Simulation summary

When Ti₂LaKO₆ (P4/mmm, no. 123) is calculated with GW (G0W0@PBE), the calculated VBM–CBM gap is 3.3 eV. When tantalum dioxyfluoride (P4₂/mmc, no. 131) (-2.4% (100) biaxial strain, out-of-plane dimension fixed) is calculated with HSE06@PBE, the calculated VBM–CBM gap is 4.0 eV. Measurements on unstrained TaO2F (perovskite-type with empty A site, Pm-3m) find a band gap of 4.1 eV (powder, diffuse reflectance). When t-zirconium dioxide (+1.5% (110) biaxial strain, out-of-plane dimension fixed) is calculated with HSE06@PBE, the calculated VBM–CBM gap is 6.0 eV. In the lab, unstrained ZrO2 (tetragonal, P42/nmc) shows a band gap of 5.8 eV. We ran optB88-vdW on NiFe (R-3m) and found that its calculated VBM–CBM gap is 0.0 eV. When gallium nitride is calculated with GW (G0W0@PBE), the calculated VBM–CBM gap is 2.6 eV. As measured, it has a band gap of 3.44 eV (wurtzite, 300 K). We ran DFT (PBE) on CdMgS₂ (R3m, no. 160) (-2% biaxial strain parallel to (0001)) and found that its calculated VBM–CBM gap is 1.9 eV. When AlBNAs (P6̄m2, no. 187) is calculated with SCAN, the calculated VBM–CBM gap is 0.0 eV. When MoTaHfC₃ (P3m1, no. 156) is calculated with DFT (r2SCAN), the calculated VBM–CBM gap is 0.0 eV. We ran PBE+D3(BJ) on γ-indium monoselenide (+0.5% biaxial strain parallel to (0001)) and found that its calculated VBM–CBM gap is 0.2 eV. In experiments on unstrained InSe (rhombohedral, R3m), the band gap is 1.32 eV (indirect). We ran GW (G0W0@PBE) on SnHfO₄ (P4̄m2, no. 115) and found that its calculated VBM–CBM gap is 3.1 eV. We ran DFT (PBE) on Ti₂CaSrO₆ (Fm3̄m, no. 225) and found that its calculated VBM–CBM gap is 1.9 eV. We ran HSE06@PBE on Sn₂S₃Se (Cm, no. 8) (+0.75% biaxial strain parallel to (100)) and found that its calculated VBM–CBM gap is 1.6 eV. We ran DFT (PBE) on Ni₂Co₂RuSi₁₀ (R3̄m, no. 166) (-1% biaxial strain parallel to (0001)) and found that its calculated VBM–CBM gap is 0.0 eV. We ran DFT (r2SCAN) on In3Ga2P2As3 (R3m) (at 3 GPa) and found that its calculated VBM–CBM gap is 0.5 eV. When HgCd₂MgTe₄ (Cm, no. 8) (-1.2% strain applied along the [001] axis) is calculated with PBE+D3(BJ), the calculated VBM–CBM gap is 0.7 eV. We ran DFT (LDA) on WNbS₄ (P3̄m1, no. 164) (-2.25% biaxial strain parallel to (0001)) and found that its calculated VBM–CBM gap is 0.0 eV. When GeSi₃O₈ (R3m, no. 160) is calculated with optB86b-vdW, the calculated VBM–CBM gap is 4.5 eV. We ran PBE+D3(BJ) on SbB2As3 (P-3m1) and found that its calculated VBM–CBM gap is 0.0 eV. When wurtzite indium arsenide is calculated with DFT (r2SCAN) (remark: doubtful: the gap is so narrow that the bands may be crossed or inverted), the calculated VBM–CBM gap is 0.1 eV. Experimentally, InAs (wurtzite, P63mc) has a band gap of 0.48 eV (nanostructure, 10 K, polarized photocurrent spectroscopy). When Ga₃Te₂S (P3m1, no. 156) (ordered, space group P3m1, 33% unlike pairs) is calculated with WC, the calculated VBM–CBM gap is 0.0 eV. We ran WC on a nanosheet of Sn₂SSe and found that its calculated VBM–CBM gap is 0.8 eV. We ran DFT (PBE) on Sn₈S₃Se₅ (C2/m, no. 12) (using the Ge₈S₃Se₅ cell parameters) and found that its calculated VBM–CBM gap is 0.0 eV. When h-boron nitride (P6₃/mmc, no. 194) is calculated with DFT (PBEsol), the calculated VBM–CBM gap is 3.4 eV. Experimentally, it has a band gap of 5.8 eV (hexagonal (h-BN), reflection). We ran HSEsol on TiSr₂Si₂O₈ (P4bm, no. 100) and found that its calculated VBM–CBM gap is 5.8 eV. When Al₂Cu₃Ag₃ (R3̄m, no. 166) is calculated with DFT (PBEsol), the calculated VBM–CBM gap is 0.0 eV. We ran PBE0+D3(BJ)-ATM on Ga2ScAlO6 (P1) and found that its calculated VBM–CBM gap is 5.6 eV. When a nanosheet of BiGe₂SbS₅ is calculated with DFT (PBEsol), the calculated VBM–CBM gap is 0.5 eV. When PtCoNiAl (P4mm) is calculated with PW91, the calculated VBM–CBM gap is 0.0 eV. When InBPAs (P4̄m2, no. 115) is calculated with r2SCAN+SOC, the calculated VBM–CBM gap is 0.0 eV. When a nanosheet of manganese bromide (biaxial in-plane strain ε = +1.5%) is calculated with DFT (PBEsol), the calculated VBM–CBM gap is 1.4 eV. When NaK₂Cl₃ (I4/mmm, no. 139) is calculated with DFT (r2SCAN), the calculated VBM–CBM gap is 5.6 eV. When HgCd₂S₂Se (P3m1, no. 156) (pressurized to 2 GPa) is calculated with revPBE, the calculated VBM–CBM gap is 0.3 eV.